Simulation summary

[r2SCAN] tetragonal FeRh4Ga3 (P4/mmm): largest on-site spin moment (sphere-integrated) = 3.40 μB
[r2SCAN] orthorhombic Ti12CoGa3 (Pmm2): largest on-site spin moment (sphere-integrated) = 1.48 μB
[r2SCAN] orthorhombic CrN (Pmmn): largest on-site spin moment (sphere-integrated) = 1.83 μB, relative energy of the lowest-lying non-altermagnetic spin structure (lowest altermagnet taken as zero) = -99 meV per magnetic atom; vs lab value: CrN (orthorhombic antiferromagnetic, Pnma): ordered moment = 2.36 μB (for Cr, neutron diffraction)
[r2SCAN] Ti4CoRh (P4/mmm): largest on-site spin moment (sphere-integrated) = 1.25 μB
[r2SCAN] hexagonal Hf2Co3Al (P63/mmc): largest on-site spin moment (sphere-integrated) = 0.49 μB
[r2SCAN] cubic MoCrMn4 (F-43m): largest on-site spin moment (sphere-integrated) = 3.06 μB
[r2SCAN+U] monoclinic In3CrO6 (P21/c): largest on-site spin moment (sphere-integrated) = 2.42 μB, relative energy of the lowest-lying non-altermagnetic spin structure (lowest altermagnet taken as zero) = -0.6 meV per magnetic atom
[r2SCAN] monoclinic Sc2Cr4Al3C3 (C2/c): largest on-site spin moment (sphere-integrated) = 1.38 μB, relative energy of the lowest-lying non-altermagnetic spin structure (lowest altermagnet taken as zero) = -33 meV per magnetic atom
[r2SCAN] monoclinic SrY5 (Cm): largest on-site spin moment (sphere-integrated) = 0.35 μB
[r2SCAN] orthorhombic MnRhPt3 (Cmcm): largest on-site spin moment (sphere-integrated) = 3.97 μB
[r2SCAN+U] CaMnP4O12 (C2/c): largest on-site spin moment (sphere-integrated) = 4.25 μB, avg. spin splitting (VBM − 1 eV to VBM) = 0.003 eV, avg. spin splitting (CBM to CBM + 1 eV) = 0.013 eV
[r2SCAN+U] orthorhombic KCrF4 (Cmcm): largest on-site spin moment (sphere-integrated) = 2.37 μB, relative energy of the lowest-lying non-altermagnetic spin structure (lowest altermagnet taken as zero) = -15 meV per magnetic atom
[r2SCAN] cubic In7IrVO8 (F-43m): largest on-site spin moment (sphere-integrated) = 0.73 μB
[r2SCAN] MnPd8Sb2 (Imm2): largest on-site spin moment (sphere-integrated) = 4.29 μB
[r2SCAN] tetragonal MgMnGa2 (P4/mmm): largest on-site spin moment (sphere-integrated) = 3.62 μB
[r2SCAN] tetragonal CuFeSe2 (P-42m): largest on-site spin moment (sphere-integrated) = 3.38 μB, relative energy of the lowest-lying non-altermagnetic spin structure (lowest altermagnet taken as zero) = -27 meV per magnetic atom
[r2SCAN] tetragonal Sc2MgFeC (P4/mmm): largest on-site spin moment (sphere-integrated) = 1.85 μB
[r2SCAN] monoclinic Zr3Fe2Ge4 (C2/m): largest on-site spin moment (sphere-integrated) = 2.08 μB
[r2SCAN] monoclinic Ni4CuGa (C2/m): largest on-site spin moment (sphere-integrated) = 0.27 μB
[r2SCAN] orthorhombic Gd3GaO6 (Cmc21): largest on-site spin moment (sphere-integrated) = 6.86 μB, avg. spin splitting (VBM − 1 eV to VBM) = 0.016 eV, avg. spin splitting (CBM to CBM + 1 eV) = 0.005 eV, relative energy of the lowest-lying non-altermagnetic spin structure (lowest altermagnet taken as zero) = 0.1 meV per magnetic atom
[r2SCAN+U+rVV10] monoclinic NiCl2·2H2O (C2/m): largest on-site spin moment (sphere-integrated) = 1.68 μB
[r2SCAN] tetragonal Mn2AgAu9 (P4/mmm): largest on-site spin moment (sphere-integrated) = 4.38 μB
[r2SCAN+U] tetragonal NaTl4Np3O12 (I4/mmm): largest on-site spin moment (sphere-integrated) = 0.91 μB, avg. spin splitting (VBM − 1 eV to VBM) = 0.024 eV, avg. spin splitting (CBM to CBM + 1 eV) = 0.017 eV, relative energy of the lowest-lying non-altermagnetic spin structure (lowest altermagnet taken as zero) = 0.0 meV per magnetic atom
[r2SCAN+U] tetragonal Ra2FeWO6 (I4/mmm): largest on-site spin moment (sphere-integrated) = 3.46 μB
[r2SCAN+U] Mn2O(PO4) (Pnma): largest on-site spin moment (sphere-integrated) = 4.06 μB, relative energy of the lowest-lying non-altermagnetic spin structure (lowest altermagnet taken as zero) = -0.2 meV per magnetic atom
[r2SCAN+U+rVV10] orthorhombic Cr2O5 (Pmmn): largest on-site spin moment (sphere-integrated) = 0.74 μB, avg. spin splitting (VBM − 1 eV to VBM) = 0.005 eV, avg. spin splitting (CBM to CBM + 1 eV) = 0.006 eV
[r2SCAN] cubic CuMg3O4 (Pm-3m): largest on-site spin moment (sphere-integrated) = 0.39 μB
[r2SCAN+rVV10] orthorhombic CuN4S4Cl2 (Pnma): largest on-site spin moment (sphere-integrated) = 0.58 μB, relative energy of the lowest-lying non-altermagnetic spin structure (lowest altermagnet taken as zero) = -7.7 meV per magnetic atom
[r2SCAN+rVV10] Cs2Co2PtSe4 (Fmmm): largest on-site spin moment (sphere-integrated) = 1.22 μB, avg. spin splitting (VBM − 1 eV to VBM) = 0.112 eV, avg. spin splitting (CBM to CBM + 1 eV) = 0.12 eV, relative energy of the lowest-lying non-altermagnetic spin structure (lowest altermagnet taken as zero) = -0.1 meV per magnetic atom
[r2SCAN] monoclinic GdCl2F (C2/c): largest on-site spin moment (sphere-integrated) = 6.84 μB
[r2SCAN] orthorhombic CoRh2Ir2 (Immm): largest on-site spin moment (sphere-integrated) = 1.93 μB
[r2SCAN] Sc8Ni2Ag (C2/m): largest on-site spin moment (sphere-integrated) = 0.43 μB